At the r²SCAN+D3(BJ) level, monoclinic ordered ZrS0.75SeTe0.25 (Cm) (at the lattice parameters of Mo4S3Se4Te) shows a calculated band gap of 0.0 eV.

According to DFT-PBE, rhombohedral scandium aluminum oxide (ScAl3O6) (R3) (uniaxial strain ε = +2.4% along [0001]) has a calculated band gap of 5.2 eV.

At the DFT-PBEsol level, monoclinic Ag-In-Cu-Sn compound AgInCuSn (Pm) (pressure: 3 GPa) shows a calculated band gap of 0.0 eV.

According to DFT-PBE, trigonal indium yttrium aluminum nitride (InYAl4N6) (P3m1) has a calculated band gap of 1.6 eV.

At the DFT-PBE level, cubic rubidium niobium fluoride (RbNbF3) (Pm-3m) (uniaxial strain ε = -1.2% along [110]) shows a calculated band gap of 0.0 eV.

According to HSE06@PBE, zinc-blende BP (F-43m) has a calculated band gap of 2.0 eV. As measured, BP (F-43m) has a band gap of 2.0 eV (298 K).

At the HSE06@PBE level, MgGeN2 (P3m1) (at 8 GPa) shows a calculated band gap of 1.8 eV. Experimentally, MgGeN2 (Pna21) has a band gap of 4.28 eV (film, optical transmittance).

At the GW (G₀W₀@PBE) level, tetragonal CsPbBrCl2 (P4/mmm) (under uniaxial strain of +2.25% in the [001] direction, other dimensions fixed) shows a calculated band gap of 2.7 eV. Measurements on unstrained CsPbBrCl2 (alloy, Pnma) find a band gap of 2.88 eV.